With DFT (r2SCAN), we obtain for HgI<sub>4</sub> [P-4m2] an energy of formation of -0.15 eV per atom. With DFT (r2SCAN), we obtain for Zn4In2O7 [P63/mmc] an energy of formation of -1.64 eV per atom. Calculations on CdScAsSe [P3m1] with DFT (r2SCAN) yield an electron mass in the lightest direction of 0.61 mₑ, an electron mass in the heaviest direction of 0.88 mₑ, a density-of-states mass of the electrons of 2.16 mₑ, an electrons' distance to the next band at their edge of 1.35 eV, an electrons' least distance to the next band, among the states near their edge of 1.07 eV and a distance from the electrons' edge to the other spin's of 0.00 eV. Calculations on ordered Ti<sub>2</sub>Ga<sub>0.5</sub>Al<sub>0.5</sub>N [P-6m2] with DFT (r2SCAN) yield a spin polarisation of the current, negative for the minority spin of 0.0 %, a lowest plasma frequency of any direction of 3.22 eV, a highest plasma frequency of any direction of 3.95 eV, a resistivity times mean free path of 15.0 10⁻¹⁶ Ω m², a resistivity times mean free path, along the best axis of 14.7 10⁻¹⁶ Ω m² and a resistivity times mean free path, along the worst axis of 15.7 10⁻¹⁶ Ω m². With DFT (PBEsol), we obtain for InHf<sub>3</sub>C [Pm-3m] an energy of formation of -0.52 eV per atom. With hybrid DFT (HSE06), we obtain for PtPI [F-43m] a theoretical band gap of 1.31 eV. With DFT (r2SCAN), we obtain for rhodium(III) sulfide [R-3c] (temperature: 300) a share of the heat-carrying phonons' scattering that is by four-phonon collisions at 300 K by the Boltzmann equation in r2SCAN of 2 % and a free path beyond which half of the heat is carried at 300 K by the Boltzmann equation in r2SCAN of 124.5 nm. With DFT (r2SCAN), we obtain for platinum difluoride [P4<sub>2</sub>/mnm] a net moment of 0.00 μB per atom. With DFT (r2SCAN), we obtain for Sn<sub>4</sub>InMgLi<sub>4</sub> [P4/mmm] a resistivity at 300 K of 11.8 μΩ cm. With DFT (r2SCAN), we obtain for KIO3 [R3] a density of 4.00 g/cm³ and a cohesive energy of 3.12 eV/atom. Measurements on KIO3 (triclinic, P1) find a density of 3.89 g/cm³. With r2SCAN+D4, we obtain for PSCl [Cc] a net moment of 0.00 μB per atom. Calculations on ditellurium pentoxide [P2<sub>1</sub>] with a fit to the RPA's screening (on r2SCAN's bands) yield an inverse range of the screening of 1.33 Å⁻¹. Calculations on sodium hydride [Fm-3m] with r2SCAN+rVV10 yield a volume of 13.6 Å³ per atom. In the lab, NaH (Fm-3m) shows a volume of 14.53 Å³/atom (diffraction). Calculations on silver chromate [Fddd] with r2SCAN+rVV10 yield a density of 5.87 g/cm³, an energy above competing phases of 16 meV/atom and a cohesive energy of 4.25 eV/atom. In the lab, Ag2CrO4 (orthorhombic, Pnma) shows a density of 5.625 g/cm³. With DFT (r2SCAN), we obtain for W<sub>2</sub>O<sub>3</sub>Br<sub>4</sub> [C2/m] (remark: the magnetic order is undecided) a net moment of 0.18 μB per atom. Calculations on TlRb<sub>3</sub>F<sub>6</sub> [R-3] with DFT (r2SCAN) yield a static permittivity of 7.2.